Calculated properties

zinc(II) selenide, (110) thin film, ca. 12 Å thick, outermost selenium exchanged for sulfur | PBEsol | electron affinity: 4.04 eV
hexagonal gallium(III) nitride, (10-10)-oriented surface, 8.3 Å slab | r²SCAN+D4 | electron affinity: 3.89 eV; vs lab value: electron affinity 4.06 eV ((10-10) face, scanning tunnelling spectroscopy in vacuum)
BiSbSe3 (space group R3m), sheet, 2 layers | PBE+D3 (remark: doubtful) | electron affinity: 4.96 eV
rhombohedral Al4P3As (space group R3m), (11-20)-oriented surface, 7.9 Å slab | HSE06 | electron affinity: 4.07 eV
Ba2LaTaO6 (space group C2/m), (010) surface, 9.2 Å film | PBE | electron affinity: 2.97 eV
α-quartz silicon dioxide (space group P3121), (10-10)-oriented surface, 11.6 Å slab | PBE | electron affinity: 5.04 eV; vs lab value: SiO2 (phase not stated): electron affinity 0.9 eV
hexagonal NbSiC2 (space group P63mc), (11-20)-oriented surface, 6.4 Å slab | PBE | electron affinity: 3.63 eV
orthorhombic cadmium antimonide (space group Pbca), (010)-oriented surface, 4.1 Å slab | PBEsol | electron affinity: 3.60 eV
rhombohedral CdZn4S4Te (space group R3m), (010)-oriented surface, 6.0 Å slab | PBE | electron affinity: 3.78 eV
orthorhombic lithium metagermanate (space group Cmc21), (100)-oriented surface, 14.5 Å slab | PBEsol | electron affinity: 2.31 eV
trigonal indium aluminum arsenide (InAlAs2) (space group P3m1), (11-20)-oriented surface, 4.1 Å slab | r2SCAN | electron affinity: 3.56 eV
brookite titania (space group Pbca), (010)-oriented surface, 13.8 Å slab | rSCAN | electron affinity: 5.55 eV; vs lab value: TiO2 (phase not stated): electron affinity 4.1 eV
monoclinic hafnium platinum sulfide (HfPtS4) (space group P2/m), 2D form, 3-layer-thick film | PBE+D3(BJ) | electron affinity: 5.14 eV
monoclinic Sb2OTe2 (space group C2/m), 2D form, 2-layer-thick film | HSEsol | electron affinity: 4.15 eV
orthorhombic SiGe (space group Pnma), (100)-oriented surface, 19.6 Å film with H-terminated surfaces | r2SCAN | electron affinity: 3.75 eV
cubic indium(III) nitride, (110)-oriented surface, 5.3 Å slab | PBE+D4 | electron affinity: 4.57 eV; vs lab value: InN (P63mc): electron affinity 5.8 eV